First-principles data

- ordered Si₀.₅Ge₀.₅ (space group Cc, #9): PET-OMAD-S (machine-learned potential) cell volume per atom 21 Å3/atom
- GeMg₂N₄Si (space group Pc, #7): PBE+D3 cell volume per atom 11 Å3/atom
- Mo₂P₄TaW (space group Cm, #8), biaxially strained by -2% in the (100) plane: DFT-PBE cell volume per atom 14 Å3/atom
- ordered WS₁.₅Te₀.₅ (space group Imm2, #44): PBE+D3(BJ) cell volume per atom 19 Å3/atom
- ordered In₀.₅Ga₀.₅N (space group P3m1, #156): DFT-PBEsol cell volume per atom 13 Å3/atom
- ZrGeO₄ (zirconium orthogermanate) (space group Cmmm, #65): DFT-PBE cell volume per atom 11 Å3/atom; vs measured: ZrGeO4 (I41/a): volume 10.41 Å³/atom (diffraction)
- CrFeP₂Pd₂ (space group P-62m, #189): DFT-PBE cell volume per atom 14 Å3/atom
- Co₂MnPd (space group P4mm, #99): DFT-PBE cell volume per atom 13 Å3/atom
- N₈Si₃Zr₃ (space group R3, #146): MACE-MPA-0 (machine-learned potential) cell volume per atom 12 Å3/atom
- AsInPt₅ (space group P4/mmm, #123), biaxially strained by +2% in the (100) plane: DFT-PBE cell volume per atom 17 Å3/atom
- CdZn (space group Fd-3m): DFT-PBEsol cell volume per atom 18 Å3/atom
- Bi₂Li₂O₃S (space group Imm2, #44): PBE+D3(BJ) cell volume per atom 19 Å3/atom
- AsGa₂In₄P₅ (space group Pm, #6): PET-OMAD-S (machine-learned potential) cell volume per atom 24 Å3/atom
- AgCs₂F₆Sc (space group Fm-3m, #225): DFT-PBE cell volume per atom 19 Å3/atom
- AuLiMgSn (space group F-43m, #216): PET-OMat-S (machine-learned potential) cell volume per atom 19 Å3/atom; vs measured: volume 16.89 Å³/atom (diffraction)
- SnSi3 (space group R3m): SCAN cell volume per atom 23 Å3/atom